DFT results

According to AM05, LaAuMn<sub>2</sub> (R3m, #160) (remark: not the ground state; doubtful: it includes the strain energy of another functional's geometry) has a formation energy from the elements of 0.21 eV per atom.
At the DFT-PBEsol level, Mn<sub>2</sub>N (P6<sub>3</sub>/mmc, #194) (+3.6% biaxial strain parallel to (0001), zero out-of-plane strain) shows a lowest q = 0 optical phonon frequency ν<sub>opt</sub> (minus sign if imaginary) of 157.4 cm-1.
At the DFT-r2SCAN level, MoNi<sub>2</sub>Cu (P4/mmm, #123) (with the lattice vectors of MoPt<sub>2</sub>Cu) (remark: doubtful) shows an average Fermi velocity of 3.379 10⁵ m/s.
At the MACE-MPA-0 (machine-learned potential) level, Li<sub>2</sub>CdSnTe<sub>3</sub>Se (Cm, #8) shows a B<sub>0</sub> of 25 GPa.
At the DFT-r2SCAN level, CuAlSn<sub>2</sub>O<sub>6</sub> (R3, #146) (at p = 4 GPa) (remark: without LO-TO splitting) shows a highest optical phonon frequency at Γ of 696 cm-1.
At the r²SCAN+SOC level, Li<sub>4</sub>SnSiS<sub>6</sub> (Cm, #8) shows an average volume per atom of 21.0 Å^3/atom.
At the DFT (LDA) level, Cs<sub>4</sub>BeAs<sub>2</sub> (R-3m, #166) shows a calculated smallest valence-to-conduction band gap at the same k-point of 1.321 eV.
At the GW (G₀W₀@r²SCAN) level, ZnAl<sub>2</sub>S<sub>4</sub> (R-3m, #166) shows a calculated band gap of 2.84 eV. As measured, ZnAl2S4 (spinel, Fd-3m) has a band gap of 3.42 eV.
According to DFT-r2SCAN, CdZn<sub>6</sub>Se<sub>7</sub> (R3m, #160) has a C<sub>33</sub> of 116.8 GPa, a C<sub>44</sub> of 22.74 GPa, a Hill-averaged Poisson ratio of 0.313, a longitudinal wave speed c<sub>L</sub> in a polycrystal of 4.293 km s⁻¹, a transverse sound velocity v<sub>t</sub> of the polycrystalline aggregate of 2.240 km s⁻¹ and a Debye temperature from elastic wave velocities of 260.4 K.
At the DFT-PBEsol level, MgCdO2 (Pmmn) shows a m<sub>e</sub>* of 0.21 mₑ.
According to PET-OMat-S (machine-learned potential), MoB<sub>2</sub> (P6<sub>3</sub>/mmc, #194) has an average volume per atom of 9.2 Å^3/atom. Experiment gives MoB2 (P6/mmm) a volume of 8.14 Å³/atom (diffraction).
According to DFT-r2SCAN, Mg<sub>6</sub>CdZnS<sub>8</sub> (P4/mmm, #123) has a m<sub>e</sub>* of 0.20 mₑ.
According to HISS, SrCuBi (I4<sub>1</sub>md, #109) (remark: doubtful) has a calculated band gap of 0.29 eV.
At the DFT-HSE06 level, CsO<sub>3</sub>I (R3m, #160) shows an average volume per atom of 21.1 Å^3/atom. In the lab, CsO3I (R3m) shows a volume of 20.37 Å³/atom (296 K, diffraction).
At the HISS level, Rh<sub>2</sub>CuAl (P4mm, #99) shows an electronic DOS in a window of about ±0.2 eV centered on the Fermi energy of 0.402 states/eV per atom and an average Fermi velocity of 6.133 10⁵ m/s.
According to MACE-MPA-0 (machine-learned potential), LaZnSn<sub>2</sub>Si (I4mm, #107) has a formation energy from the elements of -0.25 eV per atom.
At the DFT-PBEsol level, Ta5Si (Cmmm) shows an average volume per atom of 16.9 Å^3/atom.
At the DFT (LDA) level, Na<sub>3</sub>ClBr<sub>2</sub> (P-3m1, #164) (at p = 0.5 GPa) shows a lowest q = 0 optical phonon frequency ν<sub>opt</sub> (minus sign if imaginary) of 70.49 cm-1, an average high-frequency dielectric constant of 2.958, a zero-frequency electronic refractive index (directional average) of 1.720 and a signed birefringence (n<sub>ε</sub> − n<sub>ω</sub>) of -0.005.
According to HLE16, Mn<sub>3</sub>ZnS<sub>2</sub>Te<sub>2</sub> (Pm, #6) has a calculated band gap of 1.86 eV.
According to DFT (LDA), HfTiMnIr (P4mm, #99) has an electronic DOS in a window of about ±0.2 eV centered on the Fermi energy of 0.235 states/eV per atom and an average Fermi velocity of 4.096 10⁵ m/s.
At the r²SCAN+D3(BJ) level, ZnHg<sub>2</sub>SeTe<sub>2</sub> (P3m1, #156) shows a formation energy from the elements of -0.30 eV per atom.
At the DFT-PBEsol level, Na2TlPBr6 (R-3) shows a C<sub>13</sub> of 8.12 GPa, a C<sub>33</sub> of 16.62 GPa, a C<sub>44</sub> of 7.54 GPa, a Hill-averaged Poisson ratio of 0.271, a longitudinal wave speed c<sub>L</sub> in a polycrystal of 2.445 km s⁻¹ and a transverse sound velocity v<sub>t</sub> of the polycrystalline aggregate of 1.371 km s⁻¹.
At the DFT-PBEsol level, Hf<sub>3</sub>Zr<sub>3</sub>AuSn (R3, #146) shows an electronic DOS in a window of about ±0.4 eV centered on the Fermi energy of 0.808 states/eV per atom, a Voigt–Reuss–Hill shear modulus of 68.34 GPa, a Young's modulus (Voigt–Reuss–Hill average) of 173.3 GPa, a frequency of the highest optical mode at Γ in the computed cell of 245.9 cm-1, a Zr<sub>6</sub>AuSn–Hf<sub>6</sub>AuSn mixing energy (Pm-3 endmembers as reference) of 3.052 meV atom⁻¹ and a Hill-averaged Poisson ratio of 0.268.
According to r²SCAN+D3(BJ), K2MgH3F (Immm) (+2% biaxial strain in the (001) plane) has a static ε<sub>r</sub> of 7.1.
According to DFT (LDA), GaB4P4Sb (Imm2) has a formation energy from the elements of -0.13 eV per atom.
According to r²SCAN+rVV10, SiSe2 (Ibam) (at 4 GPa) has an average volume per atom of 23.6 Å^3/atom. In experiments on SiSe2 (Ibam) at ambient pressure, the volume is 28.25 Å³/atom (diffraction).
According to Stillinger-Weber (force field), zinc-blende CdSe (F-43m, #216) (biaxially strained by +1.2% in the (110) plane) has a strain energy of 2.678 meV atom⁻¹ and an average in-plane stress (tensile positive) of 1.276 GPa.
According to DFT-r2SCAN, CaAlPO (P63mc) (remark: without LO-TO splitting) has a highest optical phonon frequency at Γ of 807 cm-1.
According to rVV10, Hg<sub>3</sub>GeO<sub>4</sub> (P1, #1) has a m<sub>e</sub>* of 0.60 mₑ.
At the optPBE-vdW level, AgMg<sub>2</sub>GaO<sub>4</sub> (I-42m, #121) shows a formation energy from the elements of -2.11 eV per atom.
At the MACE-MPA-0 (machine-learned potential) level, Hf5Si (R32) shows an average volume per atom of 20.5 Å^3/atom.
At the PET-OMat-S (machine-learned potential) level, Cu5S2SeTe2 (R3m) shows a formation energy from the elements of -0.11 eV per atom.